DFT results

crystal & symmetry & case & functional & remark & result & expt. \\
\hline
Mo2Cu3Ag3 & Amm2 & on the lattice of Mo2Ru3Ag3 & AM05 & - & calculated energy band gap 0.00 eV & - \\
A15 Ti3Ir & - & - & WC & - & enthalpy of formation -0.59 eV per atom & - \\
MnZn2CoSe4 & No. 111 & under uniaxial strain of +0.75% in the [001] direction & MACE-MPA-0 (machine-learned potential) & doubtful: it relaxed to a cell whose proportions differ from the given one's by over 8% & lowest zone-center optical phonon frequency (negative if imaginary) 55.15 cm-1 & - \\
Ta2W3C5 & No. 38 & - & PBEsol & - & θ_D^el 578.1 K & - \\
Sc2Al & I4/mmm & - & HSE06 & - & calculated energy band gap 0.00 eV & - \\
Ga2SeTe2 & No. 44 & P = 2 GPa & PET-MAD-S 1.6 (machine-learned potential) & - & atomic volume 28.1 Å³ per atom & - \\
MgCd2Zn3Se6 & P3m1 & - & r²SCAN & - & theoretical density 5.031 g/cm^3; mean nearest-neighbour distance 2.512 Å; lattice parameter a 4.138 Å; unit-cell parameter c 20.46 Å; average nearest-neighbor distance at the 4-coordinate Se site 2.544 Å & - \\
ordered CuIn0.5Ga0.5Te2 & No. 82 & - & r2SCAN+D3(BJ) & doubtful: it includes the strain energy of another functional's geometry & enthalpy of formation -0.32 eV per atom & - \\
PtNiSi2 & No. 31 & - & optB86b-vdW & doubtful: it includes the strain energy of another functional's geometry & enthalpy of formation -0.56 eV per atom & - \\
Fe4AsP & Imma & - & PBEsol & not the ground state; doubtful: it relaxed to a cell whose proportions differ from the given one's by over 8% & compression modulus 191 GPa & - \\
Ag4AuSn & C2 & -3.6% uniaxial strain along [001] & PBEsol & - & lowest zone-center optical phonon frequency (negative if imaginary) 63.01 cm-1 & - \\
Pb3O4 & Pbam & +4.5% uniaxial strain along [010] & LDA & - & atomic volume 16.2 Å³ per atom & unstrained Pb3O4 (P42/mbc): volume 18.20 Å³/atom (293 K, diffraction) \\
WRu2Zn & No. 225 & - & r²SCAN & - & lowest zone-center optical phonon frequency (negative if imaginary) 139.8 cm-1 & - \\
CsNaAsH & No. 156 & - & PBEsol & - & θ_D^el 177.6 K & - \\
ZnTe & - & P = 6 GPa & DD-r2SCANH & - & calculated energy band gap 3.01 eV & ZnTe (sphalerite, F-43m) at ambient pressure: band gap 2.25 eV (at Γ) \\
Ag3PSe4 & No. 215 & - & SevenNet-l3i5 (machine-learned potential) & - & compression modulus 40 GPa & - \\
Rb2HfF4Cl2 & No. 12 & - & TM & - & CBM effective mass 3.51 m0 & - \\
Hg2PbGeP4 & I-4 & - & PBEsol & - & C44 40.47 GPa; ν (Hill average) 0.301; longitudinal sound velocity v_l (polycrystalline) 3.913 km/s; transverse elastic wave velocity in the polycrystal 2.087 km/s; θ_D^el 239.8 K & - \\
AgLiHgSiS4 & No. 82 & - & mBJ & - & directionally averaged hole effective mass (harmonic mean) 1.607 m0 & - \\
La3AlO & No. 221 & +3.38% shear, axes [110] and [001] & PBEsol & without LO-TO splitting & highest Γ-point phonon frequency 375 cm-1 & - \\
V3Au2 & No. 139 & - & r2SCAN+SOC & - & average DOS within approximately ±0.2 eV of the Fermi level 0.738 states/eV per atom & - \\
ordered In0.2Ga0.8P0.4Sb0.6 & No. 160 & P = 1 GPa & PET-MAD-S 1.6 (machine-learned potential) & without LO-TO splitting & highest Γ-point phonon frequency 363 cm-1 & - \\
CuMgZnAlTe4 & No. 82 & - & PBEsol & - & atomic volume 28.6 Å³ per atom & - \\
Sr3OS2 & No. 164 & - & mBEEF & - & enthalpy of formation -2.51 eV per atom & - \\
MgAgGaSe3 & Cm & - & r2SCAN0 & - & atomic volume 25.2 Å³ per atom & - \\
BaNiSn3 & No. 107 & keeping the SrNiSn3 lattice & r²SCAN & - & resistivity ρ at 300 K 18.6 μΩ·cm & - \\
LaAgO & No. 129 & - & LDA & without LO-TO splitting & highest Γ-point phonon frequency 459 cm-1 & - \\
ZnSc2SnN4 & No. 82 & - & r²SCAN & - & CBM effective mass 0.52 m0 & - \\
double perovskite Ba2CdWO6 & - & - & PBEsol & without LO-TO splitting & highest Γ-point phonon frequency 839 cm-1 & highest zone-centre phonon 845 cm⁻¹ (powder, Raman) \\
ordered Ga0.2In0.8As0.6P0.4 & No. 160 & P = 1 GPa & r²SCAN & - & volume change -1.515 % & - \\
Au2Cu2SnSb & No. 107 & - & PBEsol & - & average DOS within approximately ±0.2 eV of the Fermi level 0.311 states/eV per atom & - \\
TiMnNiAl & No. 216 & - & PBEsol+DMFT & - & maximum long-time d-shell magnetic moment in the paramagnetic phase 0.433 μB; max. instantaneous d moment 1.837 μB; quasiparticle mass enhancement 1.366 & - \\